DFT results

YAm6O12 (R-3) was studied in hybrid DFT (HSE06), where its theoretical E_gap equals 0.0 eV.
Within DFT (r2SCAN), Co1 Gd2 Si2 (C2/m) is found to have a theoretical E_gap of 0.0 eV.
Within hybrid DFT (HSE06), B1 Li1 Si2 (P42/nmc) is found to have a theoretical E_gap of 1.6 eV.
CrVS4 (C2) was studied in hybrid DFT (HSE06), where its theoretical E_gap equals 0.7 eV.
Cs2TlCrCl6 (Fm-3m) was studied in r2SCAN+U+rVV10, where its theoretical E_gap equals 2.5 eV.
Within hybrid DFT (HSE06), CoO2 (cobalt(IV) oxide) (C2/m) is found to have a theoretical E_gap of 2.2 eV.
Within hybrid DFT (HSE06), Cl6 K1 Li1 V1 (C2) is found to have a theoretical E_gap of 2.4 eV.
Within hybrid DFT (HSE06), Ge2 Rh2 Yb1 (I4/mmm) is found to have a theoretical E_gap of 0.0 eV.
Li1 Mn1 O5 Pa1 (C2/c) was studied in hybrid DFT (HSE06), where its theoretical E_gap equals 3.3 eV.
Within hybrid DFT (HSE06), Br3 In2 K1 (I4/mmm) is found to have a theoretical E_gap of 2.2 eV.
Within hybrid DFT (HSE06), Cd2 Ge3 O8 (C2/m) is found to have a theoretical E_gap of 3.6 eV.
Within hybrid DFT (HSE06), CsNb4Cl11 (Pmma) is found to have a theoretical E_gap of 1.3 eV.
tetragonal trirutile CrTa2O6 was studied in hybrid DFT (HSE06), where its theoretical E_gap equals 0.0 eV.
Within hybrid DFT (HSE06), Ir1 Rh3 (Cmmm) is found to have a theoretical E_gap of 0.0 eV.
Ca3 Pb1 Te4 (Pmmm) was studied in hybrid DFT (HSE06), where its theoretical E_gap equals 2.1 eV.
Al1 F6 K2 Rb1 (P21/c) was studied in hybrid DFT (HSE06), where its theoretical E_gap equals 8.7 eV.
Cs1 Gd1 S4 (P4/nbm) was studied in r2SCAN+rVV10, where its theoretical E_gap equals 1.4 eV.
Within hybrid DFT (HSE06), C12H12Cl3NO2 (P-1) is found to have a theoretical E_gap of 1.8 eV.
Experimentally, Cr2S3 (R-3) has a band gap of 0.98 eV (powder, UV-Vis absorption). Within DFT (r2SCAN), Cr2S3 (chromic sulfide) (P-1) is found to have a theoretical E_gap of 0.8 eV.
Ag1 Sn2 Sr3 (Pnma) was studied in hybrid DFT (HSE06), where its theoretical E_gap equals 0.0 eV.
Bi1 C1 Ca2 La1 (P4/mmm) was studied in r2SCAN+rVV10, where its theoretical E_gap equals 0.0 eV.
Within GW (G₀W₀@r2SCAN), NiTiO3 (R3c) is found to have a theoretical E_gap of 3.4 eV.
Within DFT (r2SCAN), HfTi3Fe4 (P4/mmm) is found to have a theoretical E_gap of 0.0 eV.
Within hybrid DFT (HSE06), SrCdB2O5 (C2/c) is found to have a theoretical E_gap of 5.1 eV.